Calculated properties

* Rh3Pt [#123]: HISS mean atomic volume 13.8 A^3/atom
* orthorhombic potassium metaniobate: DFT (LDA) mean atomic volume 12.5 A^3/atom; vs experimental value: volume = 12.94 Å³/atom (diffraction)
* BaAg2VS4 [I222]: hybrid DFT (HSE06) mean atomic volume 24.0 A^3/atom
* Cu2SiS3 [Imm2]: DFT (r2SCAN) mean atomic volume 17.4 A^3/atom
* RbHS (rubidium bisulfide) [#160]: DFT-PBEsol mean atomic volume 25.5 A^3/atom
* NiMg5 [#123]: PET-OMat-S (machine-learned potential) mean atomic volume 19.6 A^3/atom
* RhKTe2 [#166]: hybrid DFT (HSE06) mean atomic volume 28.0 A^3/atom
* YAlO3 (yttrium monoaluminate) [#74]: hybrid DFT (HSE06) mean atomic volume 10.1 A^3/atom; vs experimental value: YAlO3 (P63/mmc): volume = 12.34 Å³/atom (diffraction)